Simulation summary

| compound | symmetry | system | theory | remark | average volume per atom [Å³ per atom] | experiment |
|---|---|---|---|---|---|---|
| ordered Si0.25Ge1.75Mo | Pm | +0.5% biaxial strain in the (001) plane | DFT-PBE | - | 16.0 | - |
| CSi3 | R3m | -1.2% biaxial strain in the (0001) plane | GFN1-xTB (tight binding) | - | 16.0 | - |
| In5P3As2 | I-4m2 | - | SCAN | - | 26.6 | - |
| HfSi2Ta | R-3m | -1% uniaxial strain along [11-20] | DFT-PBEsol | - | 17.5 | - |
| VRu2IrO8 | Cmm2 | - | DFT (LDA) | - | 10.0 | - |
| MoNTa | P4/nmm | - | PET-OMat-S (machine-learned potential) | - | 12.5 | volume 12.34 Å³/atom (diffraction) |
| ordered Si2.5Ge0.5C2 | Imm2 | - | DFT-PBEsol | - | 11.9 | - |
| Co3O4 | Fd-3m | -4.5% biaxial strain in the (001) plane | DFT-PBE | - | 9.1 | unstrained Co3O4 (Fd-3m): volume 9.43 Å³/atom (296 K, diffraction) |
| AuScSeTe | P3m1 | at 2 GPa | DFT-PBE | - | 27.6 | - |
| AsClCuGa | I212121 | - | DFT (LDA) | - | 20.9 | - |
| wurtzite InSb | - | - | PW91 | - | 36.5 | InSb (F-43m): volume 34.12 Å³/atom (diffraction) |
| Au2C | P42/mnm | - | DFT-PBEsol | - | 15.2 | - |
| AlC2ScZn | P-4m2 | at 4.5 GPa | DFT-PBEsol | - | 12.7 | - |
| Al4Cu3Pt | P4/mmm | +1.5% biaxial strain in the (001) plane | PET-MAD-S 1.6 (machine-learned potential) | - | 13.6 | - |
| RuNi | R-3m | - | DFT-PBE | - | 12.5 | - |
| N7Sc6Y | R-3m | - | PET-OMat-S (machine-learned potential) | - | 12.0 | - |
| CsCl-type AgMg | - | at 8 GPa | r²SCAN+rVV10 | - | 16.2 | AgMg (Pm-3m) at ambient pressure: volume 17.64 Å³/atom (diffraction) |
| GaAl2As3 | P3m1 | -1.2% biaxial strain in the (0001) plane | PET-MAD-S 1.6+D3(BJ) (machine-learned potential) | - | 22.1 | - |
| ordered W0.75Mo0.25S0.75Se1.25 | P3m1 | -2% uniaxial strain along [11-20] | GFN1-xTB (tight binding) | - | 18.0 | - |
| Al2NbNi | I-4m2 | - | DFT-r2SCAN | - | 14.5 | - |
| ErPt2Si2 | I4/mmm | - | MACE-MPA-0 (machine-learned potential) | - | 17.1 | - |
| FGaH2 | P4/mmm | - | DFT-r2SCAN | - | 11.2 | - |
| B2 ScAg | Pm-3m | - | DFT-PBEsol | - | 19.4 | volume 19.86 Å³/atom (diffraction) |
| Cu2In3Sn | Amm2 | - | DFT-r2SCAN | - | 20.9 | - |
| ordered AlSb0.5As0.25P0.25 | P-42m | - | PET-MAD-S 1.6 (machine-learned potential) | - | 25.4 | - |
| Fe2OTi4 | C2/m | +1% biaxial strain in the (001) plane | DFT-PBE | doubtful | 13.4 | unstrained Fe2OTi4 (Fd-3m): volume 12.82 Å³/atom (diffraction) |
| ScMg2TaO6 | Pmm2 | - | DFT-PBEsol | - | 14.7 | - |
| WO3 | Pm-3m | -3% uniaxial strain along [111] | PET-MAD-S 1.6 (machine-learned potential) | - | 13.6 | unstrained WO3 (P21/c): volume 13.24 Å³/atom (diffraction) |
| BaGe | Cmcm | - | DFT-PBEsol | - | 31.9 | volume 32.45 Å³/atom (diffraction) |
| CN2Ta2W | Amm2 | +1.6% biaxial strain in the (100) plane | DFT-PBE | - | 11.1 | - |
| C3SiSn4 | P3m1 | - | DFT-PBE | - | 18.6 | - |
| MnSe | Fm-3m | - | DFT-r2SCAN | not the ground state | 20.4 | volume 20.66 Å³/atom (diffraction) |